{"formula": "CdZn3O4", "sg": "Amm2", "case": "+3% biaxial strain in the (001) plane", "xc": "SevenNet-l3i5+D3(BJ) (machine-learned potential)", "volume [Å3/atom]": 13.3}
{"formula": "Ge2 Si5 Sn3", "sg": "R3m, rhombohedral", "case": "at 1.5 gigapascals", "xc": "GFN1-xTB (tight binding)", "volume [Å3/atom]": 24.9}
{"formula": "O6 S1 Te1", "sg": "R-3, rhombohedral", "case": "at 4.5 gigapascals", "xc": "DFT-PBEsol", "volume [Å3/atom]": 9.3}
{"formula": "As2 In4 P1 Sb1", "sg": "P3m1, trigonal", "case": "P3m1 chemical order, 40% hetero-pairs", "xc": "GFN1-xTB (tight binding)", "volume [Å3/atom]": 29.1}
{"formula": "Al2 As1 Sb1", "sg": "P-4m2, tetragonal", "xc": "SCAN", "volume [Å3/atom]": 25.9}
{"formula": "1T-niobium(IV) selenide", "xc": "optB88-vdW", "volume [Å3/atom]": 22.6, "expt.": "NbSe2 (P-6m2): volume 21.56 Å³/atom (diffraction)"}
{"formula": "Ge1 Pt2 Ru2 Si3", "sg": "Pm, monoclinic", "xc": "DFT-PBE", "volume [Å3/atom]": 14.8}
{"formula": "Fe1 Ni1 Pd1 Pt1", "sg": "Pmmm, orthorhombic", "case": "(010) biaxial strain, ε = -2.4%", "xc": "EAM (force field)", "volume [Å3/atom]": 12.7}